Simulation summary

Cs2 F9 Mn3 Rb1 in P6_3/mmc / r²SCAN / calculated k-mesh bandgap (can be wider than the actual bandgap, values under 0.1 eV given as 0) 3.84 eV
GeGa2Te4 in I-4m2, on the lattice of GeSc2Te4 / GGA-PBE / softest optical mode frequency at q = 0 (negative if unstable) -51.72 cm⁻¹
SrMg2N2 in P-3m1, -1.2% biaxial strain in the (0001) plane / MACE-MPA-0+D3(BJ) (machine-learned potential) / E_strained − E_unstrained 2.860 meV/atom / average in-plane normal stress (+ tensile, − compressive) -2.764 GPa
Ge1 Si2 Ta2 Zr1 in Cmmm, at 15 GPa / r²SCAN / density of electronic states g(E) within roughly 0.2 eV on either side of the Fermi level 0.413 states/eV per atom
antiferroelectric orthorhombic PbHfO3, +1% uniaxial strain along [010], other dimensions held / HSE06@PBE / calculated E_g^dir 3.752 eV [observed: unstrained PbHfO3 (perovskite, Pbam): band gap = 3.4 eV (optical measurement)]
Ti2SeTe3 in P3m1 / rev-vdW-DF2 / ΔE_f -0.71 eV atom⁻¹
Pb4 S1 Se2 Te1 in Pm / rev-vdW-DF2 / crystal density 7.835 g/cc / average nearest-neighbor distance ⟨d_NN⟩ 2.972 angstrom / cell length a 4.414 angstrom / unit-cell parameter b 4.387 angstrom / lattice parameter c 12.55 angstrom / angle between the a and c axes of the conventional cell 90.36 deg
Al4 As1 Bi1 P2 in Pmm2, at 1.5 GPa / LDA / calculated E_g 0.00 eV
Au1 Co1 Sn8 in C222 / vdW-DF-cx (remark: without LO-TO splitting) / highest-frequency Γ mode without LO–TO splitting 190 cm⁻¹
cubic perovskite SrNbO3 in Pm-3m, +0.5% biaxial strain in the (001) plane / PET-MAD-S 1.6 (machine-learned potential) / E_strained − E_unstrained 0.815 meV/atom / average in-plane normal stress (+ tensile, − compressive) 1.962 GPa
O3 Pb1 Zr1 in Pm-3m, on the lattice of PbTiO3 / LDA / calculated E_g^dir 2.386 eV
TiSnSi2O8 in P3 / r²SCAN / m_e* 2.98 mₑ
wurtzite-derived ZnSiN2 / GGA-PBE / distance from N to its farthest first-shell neighbor 1.765 angstrom
O2 Ti1 in I4_1/amd, on the lattice of HfO2 / GGA-PBEsol / softest optical mode frequency at q = 0 (negative if unstable) -279.8 cm⁻¹ / mean clamped-ion dielectric constant 7.128 / orientationally averaged refractive index in the long-wavelength limit 2.670 / birefringence (n_e − n_o) -0.028 [observed: unstrained O2 Ti1 (anatase, I41/amd): refractive index = 2.55 (in air); unstrained O2 Ti1 (rutile, P42/mnm): electronic permittivity = 7.37 (weighted mean over directions), size of the birefringence = 0.287 (at 589 nm)]
SC16 GaAs, at 3 GPa / PET-OMAD-S (machine-learned potential) / average volume per atom 20.0 Å³/atom [observed: GaAs (F-43m) at ambient pressure: volume = 22.59 Å³/atom (diffraction)]
SnSi6C7 in R3m, +3% biaxial strain in the (0001) plane, other dimensions held / r²SCAN / average nearest-neighbor distance ⟨d_NN⟩ 1.908 angstrom / shortest C nearest-neighbour distance 1.852 angstrom / distance from C to its farthest first-shell neighbor 2.075 angstrom